First-principles data

Within PBEsol, Ge substituting for Bi in LaBiO3 (space group R3c) (1 in 6) is found to have a lattice constant a of 6.215 Å, a lattice constant c of 14.48 Å, a mean distance from the doped site to its 6 nearest neighbours of 2.209 Å and a change in volume per atom of -2.971 %.
Within PBEsol, TaNbCr4 (space group F-43m) is found to have a lattice constant a of 6.861 Å.
Within PBE, Na2O3Si (space group No. 36) is found to have a lattice constant a of 10.62 Å, a lattice constant b of 6.155 Å, a lattice constant c of 4.878 Å, a density of 2.542 g/cm³, a mean distance to the nearest neighbour of 1.862 Å and a mean distance from Si to its 4 nearest neighbours of 1.656 Å. Experiment gives it a = 10.43, b = 6.02, c = 4.81 Å (diffraction, on the paper's own axes) and a density of 2.614 g/cm³.
Within r2SCAN, O at the N position (O_N) (site 2 of 2) in AlInN2 (space group No. 33) (x_O = 6.25%) is found to have a lattice constant a of 5.713 Å, a lattice constant b of 6.673 Å, a lattice constant c of 5.387 Å, a mean distance from the doped site to its 2 nearest neighbours of 1.887 Å and a change in volume per atom of 0.842 %.
Bi2GaIn (space group No. 115) was studied in PBEsol, where its lattice constant a equals 4.782 Å, its lattice constant c equals 4.783 Å, its density equals 9.148 g/cm³, its mean distance to the nearest neighbour equals 3.054 Å and its shortest distance between two atoms equals 3.054 Å.
Within PBEsol, AgAu2Sn (space group No. 187) is found to have a lattice constant a of 4.215 Å, a lattice constant c of 5.495 Å, a density of 12.19 g/cm³, a mean distance to the nearest neighbour of 2.752 Å and a shortest distance between two atoms of 2.710 Å.
Within PBE+D3(BJ), Ga4SSe3 (space group No. 156) is found to have a lattice constant a of 3.728 Å and a lattice constant c of 15.73 Å.
1T-HfS2 (space group P-3m1) was studied in PBE+D3(BJ), where its lattice constant a equals 3.598 Å, its lattice constant c equals 5.756 Å, its density equals 6.243 g/cm³, its mean distance to the nearest neighbour equals 2.536 Å and its mean distance from Hf to its 6 nearest neighbours equals 2.536 Å. As measured, it has a = 3.629 Å (single crystal, 290 K, single-crystal X-ray diffraction) and a density of 6.03 g/cm³ (hexagonal, theoretical density).
Within PBEsol, HfO4Ti (space group No. 113) is found to have a lattice constant a of 4.703 Å, a lattice constant c of 6.149 Å, a density of 7.088 g/cm³, a mean distance to the nearest neighbour of 1.969 Å and a shortest distance between two atoms of 1.941 Å. Measurements on HfO4Ti (Pbcn) find a density of 7.21 g/cm³.
Within PBEsol, Pb at the Sc position (Pb_Sc) in AlN3Sc2 (space group No. 71) (1 out of 10) is found to have a lattice constant a of 3.068 Å, a lattice constant b of 4.447 Å, a lattice constant c of 9.232 Å, a mean distance from the doped site to its 6 nearest neighbours of 2.270 Å and a change in volume per atom of 1.700 %.
Within r2SCAN, Ti substituting for Zr in HfZrCN (space group R3m) (1 in 7) is found to have a lattice constant a of 3.245 Å, a lattice constant c of 15.95 Å, a mean distance from the doped site to its 6 nearest neighbours of 2.273 Å and a change in volume per atom of -1.359 %.
Within PBE, orthorhombic GeNi is found to have a lattice constant a of 5.393 Å, a lattice constant b of 3.485 Å, a lattice constant c of 5.842 Å, a density of 7.944 g/cm³, a mean distance to the nearest neighbour of 2.353 Å and a shortest distance between two atoms of 2.353 Å. As measured, GeNi (Pnma) has a = 5.4, b = 3.45, c = 5.85 Å (powder, X-ray diffraction, on the paper's own axes).
Sb at the As position (Sb_As) (next to 2 Hf and 4 Mo) in As2HfMo (space group No. 44) (1 out of 18) was studied in PBEsol, where its lattice constant a equals 3.352 Å, its lattice constant b equals 3.558 Å, its lattice constant c equals 11.74 Å, its mean distance from the doped site to its 6 nearest neighbours equals 2.726 Å and its change in volume per atom equals 1.115 %.
Al at the Ge position (Al_Ge) in GeLi2PbS4 (space group No. 121) (1 out of 4) was studied in r2SCAN, where its lattice constant a equals 6.461 Å, its lattice constant c equals 8.017 Å, its mean distance from the doped site to its 4 nearest neighbours equals 2.241 Å and its change in volume per atom equals 0.111 %.
Within r2SCAN, Sb at the Ge position (Sb_Ge) in CGe2Si (space group No. 115) (1 out of 16) is found to have a lattice constant a of 3.608 Å, a lattice constant c of 5.151 Å, a mean distance from the doped site to its 4 nearest neighbours of 2.373 Å and a change in volume per atom of 2.188 %.
Within PBEsol, S at the P position (S_P) in Al4As3P (space group No. 25) (-2.4% biaxial strain in the (001) plane, 1/4 doping) is found to have a lattice constant a of 3.889 Å, a lattice constant b of 7.780 Å, a lattice constant c of 5.741 Å, a mean distance from the doped site to its 4 nearest neighbours of 2.419 Å and a change in volume per atom of -0.105 %.
Within PBEsol, Co3Fe2Ni3 (space group No. 47) is found to have a lattice constant a of 3.486 Å, a lattice constant b of 3.509 Å and a lattice constant c of 6.931 Å.
AsIn3PSb (space group No. 8) was studied in PBEsol, where its lattice constant a equals 14.45 Å, its lattice constant b equals 4.354 Å, its lattice constant c equals 6.157 Å, its density equals 5.420 g/cm³, its mean distance to the nearest neighbour equals 2.611 Å and its β of the conventional cell equals 115.2 °.
Within PBEsol, HfSi4Ti (space group No. 22) is found to have a lattice constant a of 4.889 Å, a lattice constant b of 8.369 Å and a lattice constant c of 8.689 Å.
Within r2SCAN, LaRu2As2 (space group I4/mmm) is found to have a lattice constant a of 4.174 Å and a lattice constant c of 10.96 Å. As measured, it has a = 4.183, c = 10.59 Å (polycrystal).
rutile HfO2 (space group P42/mnm) was studied in r2SCAN, where its lattice constant a equals 4.817 Å and its lattice constant c equals 3.206 Å.
Within PBE, AlInN3Sc (space group No. 156) is found to have a lattice constant a of 3.151 Å and a lattice constant c of 7.690 Å.
InGaN2 (space group Pmc21) was studied in PBE, where its lattice constant a equals 3.382 Å, its lattice constant b equals 5.915 Å, its lattice constant c equals 5.515 Å, its density equals 6.399 g/cm³, its mean distance to the nearest neighbour equals 2.023 Å and its shortest distance between two atoms equals 1.964 Å.
Within r2SCAN, Al2AsSb (space group Cm) is found to have a lattice constant a of 7.262 Å, a lattice constant b of 4.193 Å, a lattice constant c of 13.94 Å, a density of 3.983 g/cm³, a mean distance to the nearest neighbour of 2.529 Å and a mean distance from Al to its 4 nearest neighbours of 2.571 Å.